Computed values

Calculations on ZnBr3 (space group C2) with r²SCAN yield an orientationally averaged effective hole mass (harmonic average) of 2.013 m_e, a modulus of rigidity (Hill average) of 4.74 GPa, a Hill-averaged Young's modulus of 11.46 GPa, a Poisson's ratio from the Hill-averaged bulk and shear moduli of 0.209 and a v_L (polycrystal) of 1.837 km s⁻¹.

Calculations on BaCaAuAs (barium calcium gold arsenide) (space group F-43m) with PET-OMAD-S (machine-learned potential) yield a modulus of rigidity (Hill average) of 16.69 GPa, a Hill-averaged Young's modulus of 44.61 GPa, an elastic tensor component C11 of 91.36 GPa, an elastic tensor component C12 of 22.59 GPa, an elastic tensor component C44 of 9.81 GPa and a Poisson's ratio from the Hill-averaged bulk and shear moduli of 0.337.

With GFN1-xTB (tight binding), we obtain for InAl5PAs5 (space group Pmm2) a mean atomic volume of 22 A^3/atom.

With rev-vdW-DF2, we obtain for the Lu-Nb-Al compound LuNbAl₄ (space group F-43m) (remark: without LO-TO splitting) a highest optical phonon frequency at Γ of 484 1/cm.

With N12, we obtain for ScAgSSe (space group R-3m) an enthalpy of formation of -1.0 eV per atom.

With HSE06, we obtain for ZnCd2O3 (space group Cmc21) a mean atomic volume of 15 A^3/atom.

Calculations on η-Mn3N2 (space group I4/mmm) (+3% biaxial strain in the (001) plane) with HSE06 yield a computed bandgap of 0.0 eV.

Calculations on CrFeF₆ (chromium iron fluoride) (space group R-3) with HISS (remark: not the ground state) yield a computed bandgap of 5.3 eV.

Calculations on KScHf2O6 (space group Imm2) with HSE06 yield a computed direct band gap of 5.750 eV and an orientationally averaged effective hole mass (harmonic average) of 1.107 m_e.

Calculations on MgCdGe2As4 (space group I-4) with r²SCAN yield an orientationally averaged effective hole mass (harmonic average) of 0.138 m_e.

Calculations on HgPtCl₆ (mercury platinum chloride) (space group C2/m) (+1.5% [001] uniaxial strain) with rVV10 yield a lowest optical phonon frequency at Γ (imaginary shown as negative) of 44.37 1/cm.

With r²SCAN, we obtain for Cu2In (space group Cmcm) (+1.5% biaxial strain in the (001) plane) a longest center-to-vertex distance in the In coordination polyhedron of 3.412 Å and a strain component in the direction normal to (001) of -1.348 %.

With r2SCAN+SOC, we obtain for In₂GaAlAs₃P (space group Cm) a computed direct band gap of 0.881 eV.

With evGW0@r2SCAN, we obtain for SrSe₃ (strontium selenide) (space group P-42₁m) (fixed SrS₃ cell) a computed bandgap of 2.0 eV.

With r²SCAN, we obtain for the Mo-Rh-Pt compound Mo₄RhPt₃ (space group Amm2) a mass per unit volume of 14.88 g/cm³, a mean nearest-neighbor separation of 2.719 Å, a length of lattice vector a of 2.728 Å, a b-axis length of 8.916 Å, a lattice parameter c of 9.835 Å and an average of the 12 shortest interatomic distances from the Rh site of 2.747 Å.

Calculations on Ti2Zr2N3 (space group C2/m) with r²SCAN yield an enthalpy of formation of -1.7 eV per atom.

With PBEsol, we obtain for the Hf-Ag compound HfAg₂ (space group P4/nmm) a modulus of rigidity (Hill average) of 40.07 GPa, a Hill-averaged Young's modulus of 108.1 GPa, an elastic tensor component C11 of 165.1 GPa, an elastic tensor component C12 of 83.02 GPa, an elastic tensor component C13 of 111.5 GPa and an elastic tensor component C33 of 133.3 GPa.

With PBEsol, we obtain for Hf3Sn (space group Pm-3n) (on the lattice of Nb3Sn) a density of electronic states g(E) within roughly 0.2 eV on either side of the Fermi level of 1.057 states/eV per atom.

Calculations on AgAlSnS₄ (silver aluminum tin sulfide) (space group I-4) ((001) in-plane biaxial strain of -0.8%) with r²SCAN yield a computed bandgap of 2.1 eV.

With r²SCAN, we obtain for the Zr-Cd compound Zr₅Cd (space group Cmmm) a lowest optical phonon frequency at Γ (imaginary shown as negative) of 100.6 1/cm.

With AK13, we obtain for InGaSb₂ (indium gallium antimonide) (space group Pmn2₁) a computed bandgap of 0.2 eV. Experiment gives Ga0.5In0.5Sb (alloy, F-43m) a band gap of 0.43 eV.

With HISS+SOC, we obtain for BaW2S6 (space group C2/m) a computed bandgap of 1.6 eV.

Calculations on the Ca-Ta-Ir compound CaTaIr (space group P4/nmm) with r²SCAN yield a mass per unit volume of 9.756 g/cm³, a mean nearest-neighbor separation of 2.783 Å, a length of lattice vector a of 4.477 Å, a lattice parameter c of 7.018 Å and an average of the 4 shortest interatomic distances from the Ta site of 2.559 Å.

With PBEsol, we obtain for Sr₂RuAuSi₂ (strontium ruthenium gold silicide) (space group P-4m2) an enthalpy of formation of -0.5 eV per atom.

Calculations on Zr2InMg (space group P4/mmm) with r²SCAN yield a ρ(300 K) of 33 μΩ cm.

With PBEsol, we obtain for AlB2-type TiB₂ a mean atomic volume of 8 A^3/atom. As measured, it has a volume of 8.59 Å³/atom (diffraction).

Calculations on InAlSe₂ (indium aluminum selenide) (space group Pnma) with r²SCAN yield an enthalpy of formation of -0.7 eV per atom.

Calculations on the Ti-Zr-Zn compound TiZr₄Zn₃ (space group P4/mmm) with PET-OMat-S (machine-learned potential) yield an enthalpy of formation of -0.2 eV per atom.

Calculations on the Li-Pt compound Li₅Pt (space group P-62m) with HSE06 yield a lowest optical phonon frequency at Γ (imaginary shown as negative) of 130.8 1/cm.

Calculations on kesterite Cu₂ZnGeSe₄ with PET-OMat-S (machine-learned potential) (remark: without LO-TO splitting) yield a highest optical phonon frequency at Γ of 242 1/cm.

With PBEsol, we obtain for the Ba-Zn-Al compound Ba₄ZnAl (space group P4/mmm) a lowest optical phonon frequency at Γ (imaginary shown as negative) of 25.27 1/cm, a phonon-limited in-plane resistivity ρ_ab at room temperature of 38.24 μΩ cm, a phonon-limited electrical resistivity ρ_c at room temperature of 137.0 μΩ cm, a λ_e-ph of 0.340 and a mean free path l_e of conduction electrons at room temperature of 5.365 nm.

Calculations on Ba₃Ga₂WO₉ (barium gallium tungsten oxide) (space group P-3m1) (fixed Ba₃In₂WO₉ cell) with HSE06+BSE yield a lowest direct exciton binding energy of 0.545 eV and a RI at 589 nm (incl. excitons) of 2.265.